Crystal, Symmetry, Method, Theoretical minimum vertical gap between the valence and conduction bands [eV], experiment
K2PdBr4, P4/mmm, HSE06, 2.50, "optical gap 1.82 eV (single crystal, 8 K, optical absorption)"